First-principles data

Q: What does PBEsol give for GaAlO3 in R3c (remark: doubtful: it includes the strain energy of another functional's geometry)?
A: The total energy with respect to the R32-ordered phase is -6.203 meV/atom.

Q: What does rev-vdW-DF2 give for rock-salt lead selenide in Fm-3m?
A: The Poisson's ratio (Hill) is 0.260, the aggregate compressional wave velocity VP is 3.307 km/s, the transverse wave speed cT in a polycrystalline solid is 1.883 km/s and the Debye temperature from elastic wave velocities is 202.0 K.
Measurements on it find a Poisson's ratio of 0.27 (polycrystal, PECS sintered), a longitudinal speed of sound of 3200 m/s (300 K, ultrasonic pulse-echo), a transverse speed of sound of 1750 m/s (300 K, ultrasonic pulse-echo) and a Debye temperature of 138 K (200 K, calorimetric).

Task: estimate the PBEsol result for ordered InTe0.5S0.5 in Fdd2 (remark: doubtful: it includes the strain energy of another functional's geometry).
Answer: total energy with respect to the Pmn21-ordered phase -10.42 meV/atom

Task: estimate the PBE result for NiAuSn6Bi2 in C2.
Answer: mean density of states in a window of roughly ±0.2 eV centred on EF 0.454 states/eV per atom

Task: estimate the PBE result for HfZr2GeO8 in Pmm2.
Answer: mean atomic volume 11.3 Å³ per atom

Q: What does LDA give for V2WMoS8 in Pmm2 (ε_biax = -0.75% in the (010) plane)?
A: The mean atomic volume is 16.2 Å³ per atom.

Q: What does PET-OMat-S (machine-learned potential) give for PdInSn in P3m1?
A: The elastic stiffness constant C44 is 17.28 GPa, the Poisson's ratio (Hill) is 0.343, the aggregate compressional wave velocity VP is 3.325 km/s, the transverse wave speed cT in a polycrystalline solid is 1.625 km/s and the Debye temperature from elastic wave velocities is 193.4 K.

Q: What does PBEsol give for HfAgGe in I4/mmm?
A: The mean density of states in a window of roughly ±0.2 eV centred on EF is 0.242 states/eV per atom.

Q: What does r2SCAN give for MoAu7 in Fm-3m (remark: doubtful: it includes the strain energy of another functional's geometry)?
A: The formation energy from the elements is 0.21 eV per atom.

Q: What does r2SCAN+rVV10 give for In3GaTe2Se2 in P3m1 (under uniaxial strain of -1.5% in the [1-100] direction)?
A: The strain energy per atom is 1.329 meV/atom and the uniaxial stress σ (positive in tension) is -0.910 GPa.

Q: What does r2SCAN give for Rb2PbSnF6 in P4/mmm?
A: The conduction-band effective mass is 0.45 m₀.

Task: estimate the GW (G₀W₀@PBEsol) result for ordered Ga0.75Al0.25P in Amm2 (under 4.5 GPa pressure).
Answer: calculated band-gap energy 2.04 eV

Q: What does LAK give for Na2H8AsPO10 in Pm (under 6 GPa pressure) (remark: doubtful: the cell isn't fully relaxed)?
A: The mean atomic volume is 8.7 Å³ per atom.

Task: estimate the PBEsol result for yuanjiangite (AuSn) (applied [0001]–[11-20] shear of +1.5%).
Answer: mean density of states in a window of roughly ±0.2 eV centred on EF 0.319 states/eV per atom, average vF 11.37 10⁵ m/s, strain energy per atom 0.407 meV/atom and shear stress σs 0.408 GPa

Q: What does MACE-MPA-0 (machine-learned potential) give for Ru2CoPdSi8 in P4mm?
A: The elastic stiffness constant C44 is 67.29 GPa.

Q: What does r2SCAN give for Zr3Al3C5 in P63/mmc (ε_biax = -4.5% in the (10-10) plane)?
A: The lattice constant c is 26.38 Å, the mass per unit volume is 5.499 g/cm3, the mean nearest-neighbour distance is 2.086 Å, the smallest first-neighbour distance of aluminum is 1.907 Å, the longest Al–X distance (X = first-shell neighbor) is 2.052 Å and the (10-10) out-of-plane strain is 2.375 %.
In experiments on unstrained Zr3Al3C5 (P63/mmc), a = 3.347, c = 27.642 Å (powder, X-ray diffraction) and the density is 5.02 g/cm³ (ceramic).